Calculated properties

[Boltzmann equation in r2SCAN] rocksalt CaO (space group Fm-3m), temperature: 300: r2SCAN direction-averaged lattice thermal conductivity κ_L at 300 K = 28.29 W/(m K), minimum over directions of the lattice thermal conductivity κ_l at 300 K from r2SCAN Boltzmann transport = 28.29 W/(m K), ratio of κ_L in the most conductive direction to that in the least conductive at 300 K (Boltzmann transport, r²SCAN) = 1.00, mean phonon Γ/ω at 300 K (r2SCAN BTE) = 1.50 %, relative coherence contribution to the lattice thermal conductivity at 300 K (BTE, r2SCAN) = 0.53 % [measured: thermal conductivity 27 W/(m K) (300 K)]
[Boltzmann equation in r2SCAN] KCa2LaF8 (space group P4/mmm), temperature: 300: r2SCAN direction-averaged lattice thermal conductivity κ_L at 300 K = 3.07 W/(m K), minimum over directions of the lattice thermal conductivity κ_l at 300 K from r2SCAN Boltzmann transport = 3.05 W/(m K), ratio of κ_L in the most conductive direction to that in the least conductive at 300 K (Boltzmann transport, r²SCAN) = 1.01, mean phonon Γ/ω at 300 K (r2SCAN BTE) = 4.52 %, relative coherence contribution to the lattice thermal conductivity at 300 K (BTE, r2SCAN) = 14.92 %
[Boltzmann equation in r2SCAN] Ba3Sn2O7 (space group I4/mmm), temperature: 300: r2SCAN direction-averaged lattice thermal conductivity κ_L at 300 K = 5.3 W/(m K), minimum over directions of the lattice thermal conductivity κ_l at 300 K from r2SCAN Boltzmann transport = 3.36 W/(m K), ratio of κ_L in the most conductive direction to that in the least conductive at 300 K (Boltzmann transport, r²SCAN) = 1.87, mean phonon Γ/ω at 300 K (r2SCAN BTE) = 2.40 %, relative coherence contribution to the lattice thermal conductivity at 300 K (BTE, r2SCAN) = 5.00 %
[Boltzmann equation in r2SCAN] SiPN3 (space group Cc), temperature: 300: r2SCAN direction-averaged lattice thermal conductivity κ_L at 300 K = 109.6 W/(m K), minimum over directions of the lattice thermal conductivity κ_l at 300 K from r2SCAN Boltzmann transport = 101.72 W/(m K), ratio of κ_L in the most conductive direction to that in the least conductive at 300 K (Boltzmann transport, r²SCAN) = 1.18, mean phonon Γ/ω at 300 K (r2SCAN BTE) = 0.33 %, relative coherence contribution to the lattice thermal conductivity at 300 K (BTE, r2SCAN) = 0.13 %
[Boltzmann equation in r2SCAN] MgZn4O5 (space group Cm), temperature: 300: r2SCAN direction-averaged lattice thermal conductivity κ_L at 300 K = 24.3 W/(m K), minimum over directions of the lattice thermal conductivity κ_l at 300 K from r2SCAN Boltzmann transport = 21.07 W/(m K), ratio of κ_L in the most conductive direction to that in the least conductive at 300 K (Boltzmann transport, r²SCAN) = 1.32, mean phonon Γ/ω at 300 K (r2SCAN BTE) = 0.91 %, relative coherence contribution to the lattice thermal conductivity at 300 K (BTE, r2SCAN) = 1.73 %
[Boltzmann equation in r2SCAN] antiperovskite Li3OBr (space group Pm-3m), temperature: 300: r2SCAN direction-averaged lattice thermal conductivity κ_L at 300 K = 5.1 W/(m K), minimum over directions of the lattice thermal conductivity κ_l at 300 K from r2SCAN Boltzmann transport = 5.10 W/(m K), ratio of κ_L in the most conductive direction to that in the least conductive at 300 K (Boltzmann transport, r²SCAN) = 1.00, mean phonon Γ/ω at 300 K (r2SCAN BTE) = 4.06 %, relative coherence contribution to the lattice thermal conductivity at 300 K (BTE, r2SCAN) = 7.74 %
[Boltzmann equation in r2SCAN] chalcopyrite CdSnP2, temperature: 300: r2SCAN direction-averaged lattice thermal conductivity κ_L at 300 K = 17.11 W/(m K), minimum over directions of the lattice thermal conductivity κ_l at 300 K from r2SCAN Boltzmann transport = 16.88 W/(m K), ratio of κ_L in the most conductive direction to that in the least conductive at 300 K (Boltzmann transport, r²SCAN) = 1.04, mean phonon Γ/ω at 300 K (r2SCAN BTE) = 0.48 %, relative coherence contribution to the lattice thermal conductivity at 300 K (BTE, r2SCAN) = 0.60 % [measured: thermal conductivity 14 W/(m K) (chalcopyrite, 300 K)]
[Boltzmann equation in r2SCAN] BeAl2SiN4 (space group Pc), temperature: 300: r2SCAN direction-averaged lattice thermal conductivity κ_L at 300 K = 116.3 W/(m K), minimum over directions of the lattice thermal conductivity κ_l at 300 K from r2SCAN Boltzmann transport = 103.69 W/(m K), ratio of κ_L in the most conductive direction to that in the least conductive at 300 K (Boltzmann transport, r²SCAN) = 1.21, mean phonon Γ/ω at 300 K (r2SCAN BTE) = 0.22 %, relative coherence contribution to the lattice thermal conductivity at 300 K (BTE, r2SCAN) = 0.18 %
[Boltzmann equation in r2SCAN] In3AlP4 (space group I-42m), temperature: 300: r2SCAN direction-averaged lattice thermal conductivity κ_L at 300 K = 35.0 W/(m K), minimum over directions of the lattice thermal conductivity κ_l at 300 K from r2SCAN Boltzmann transport = 33.72 W/(m K), ratio of κ_L in the most conductive direction to that in the least conductive at 300 K (Boltzmann transport, r²SCAN) = 1.06, mean phonon Γ/ω at 300 K (r2SCAN BTE) = 0.57 %, relative coherence contribution to the lattice thermal conductivity at 300 K (BTE, r2SCAN) = 0.15 %
[Boltzmann equation in r2SCAN+rVV10] InAsSe (space group Pbam), temperature: 300 (remark: relaxed again to a volume 9% smaller than its try's): r2SCAN direction-averaged lattice thermal conductivity κ_L at 300 K = 4.34 W/(m K), minimum over directions of the lattice thermal conductivity κ_l at 300 K from r2SCAN Boltzmann transport = 0.82 W/(m K), ratio of κ_L in the most conductive direction to that in the least conductive at 300 K (Boltzmann transport, r²SCAN) = 13.05, mean phonon Γ/ω at 300 K (r2SCAN BTE) = 0.77 %, relative coherence contribution to the lattice thermal conductivity at 300 K (BTE, r2SCAN) = 1.55 %
[Boltzmann equation in r2SCAN] La2SnO (space group Cmcm), temperature: 300 (remark: without scattering by electrons; metallic, and in good metals electrons carry most of the heat; the lattice part leaves out scattering by electrons, so may be too high): r2SCAN direction-averaged lattice thermal conductivity κ_L at 300 K = 3.22 W/(m K), minimum over directions of the lattice thermal conductivity κ_l at 300 K from r2SCAN Boltzmann transport = 2.63 W/(m K), ratio of κ_L in the most conductive direction to that in the least conductive at 300 K (Boltzmann transport, r²SCAN) = 1.47
[Boltzmann equation in r2SCAN] AgZnGaTe3 (space group C2221), temperature: 300: r2SCAN direction-averaged lattice thermal conductivity κ_L at 300 K = 2.8 W/(m K), minimum over directions of the lattice thermal conductivity κ_l at 300 K from r2SCAN Boltzmann transport = 2.33 W/(m K), ratio of κ_L in the most conductive direction to that in the least conductive at 300 K (Boltzmann transport, r²SCAN) = 1.33, mean phonon Γ/ω at 300 K (r2SCAN BTE) = 2.00 %, relative coherence contribution to the lattice thermal conductivity at 300 K (BTE, r2SCAN) = 4.03 %